- Heusler AlPd2Zr, biaxially strained by +2% in the (001) plane: SCAN D(E) averaged from about 0.2 eV below to about 0.2 eV above E_F 0.621 states/eV per atom, mean Fermi velocity ⟨v_F⟩ 4.367 10⁵ m/s, energy difference ΔE with respect to the unstrained lattice 4.861 meV/atom, mean in-plane stress σ_∥ (positive = tensile) 2.705 GPa
- TaNbSi2C4 (P3m1), -4.5% biaxial strain in the (10-10) plane: PBEsol (remark: without LO-TO splitting) maximum zone-center phonon frequency (no LO-TO splitting) 811 cm-1
- Ir-Pd-Cu-Al compound IrPdCuAl (F-43m), uniaxial strain ε = -1% along [110]: MACE-MPA-0 (machine-learned potential) (remark: without LO-TO splitting) maximum zone-center phonon frequency (no LO-TO splitting) 265 cm-1
- Zr-Mo-Cu compound Zr2MoCu (P4/mmm): r2SCAN lowest zone-centre optic mode frequency (negative when imaginary) 96.22 cm-1
- beta-Co2As2O7 (C2/m), at 5 GPa: PBEsol lowest zone-centre optic mode frequency (negative when imaginary) -96.23 cm-1
- InScSb2Se6 (R3m): r2SCAN+rVV10 calculated lowest direct band-gap energy E_dir 0.726 eV
- AgCuIn2S4 (I-4), at 4 GPa: r2SCAN average volume per atom 22 Å3/atom
- HfIn2Br2I4 (C2/m): PET-OMat-S (machine-learned potential) (remark: without LO-TO splitting) maximum zone-center phonon frequency (no LO-TO splitting) 192 cm-1
- Ag2Cu (I4/mcm): PBEsol (remark: without LO-TO splitting) maximum zone-center phonon frequency (no LO-TO splitting) 281 cm-1
- Ta-W compound Ta3W (Fm-3m), fixed V3W cell: HSE06 (remark: without LO-TO splitting) maximum zone-center phonon frequency (no LO-TO splitting) 265 cm-1
- YC (R-3m): HSE03 calculated band gap E_g 0.0 eV
- Sc-Au-Cu-Ag compound Sc4Au4Cu3Ag (I4mm): PET-MAD-S 1.6 (machine-learned potential) VRH shear modulus G 42.20 GPa, aggregate Young's modulus Y (VRH) 112.1 GPa, highest phonon frequency at q = 0 for the cell used in the calculation 252.8 cm-1, formation energy referenced to the P4/mmm phases of ScAuAg and ScAuCu 8.778 meV/atom, Poisson's ratio (Hill) 0.328, longitudinal wave velocity of the polycrystalline aggregate 4.028 km/s
- copper zinc bromide (Cu2ZnBr4) (P-42m): GFN1-xTB (tight binding) (remark: without LO-TO splitting) maximum zone-center phonon frequency (no LO-TO splitting) 189 cm-1
- Pt-Ag compound Pt3Ag (P4/mmm): PBEsol formation energy from the elements 0.0 eV/atom
- Sr-Mg-Sn compound SrMg2Sn2 (I4/mmm), uniaxial strain ε = +2.4% along [110]: HSE06 D(E) averaged from about 0.2 eV below to about 0.2 eV above E_F 0.231 states/eV per atom, energy difference ΔE with respect to the unstrained lattice 2.175 meV/atom, tension-positive uniaxial stress 1.004 GPa
- Zn3AgKS3O (Cm): SOGGA (remark: doubtful) harmonic mean of the directional hole effective masses 1.048 m_0
- Ru-Cu compound RuCu3 (I4/mmm): optPBE-vdW D(E) averaged from about 0.2 eV below to about 0.2 eV above E_F 1.258 states/eV per atom, mean Fermi velocity ⟨v_F⟩ 1.540 10⁵ m/s
- MgTe (F-43m), +2% uniaxial strain along [001], other dimensions held: evGW@r2SCAN calculated lowest direct band-gap energy E_dir 4.304 eV; vs experiment: unstrained MgTe (F-43m): band gap = 3.6 eV
- Ag2LiSb (P63/mmc): r2SCAN+D3(BJ) average volume per atom 20 Å3/atom
- low-pressure magnesium boronitride, biaxially strained by +0.75% in the (0001) plane: rVV10 calculated band gap E_g 1.2 eV
- Y2S2Se (Immm): HSEsol calculated lowest direct band-gap energy E_dir 3.082 eV
- W-Ru-Cu compound WRu2Cu (Ama2): r2SCAN average volume per atom 14 Å3/atom
- Mg-La-Y compound MgLa2Y (P4/mmm): PET-OMAD-S (machine-learned potential) (remark: doubtful: it relaxed to a cell whose proportions differ from the given one's by over 8%) formation energy from the elements 0.0 eV/atom
- Ga2O3 (Ia-3): DD-RSH-CAM calculated lowest direct band-gap energy E_dir 5.949 eV; vs experiment: Ga2O3 (β, monoclinic, C2/m): smallest direct gap = 4.76 eV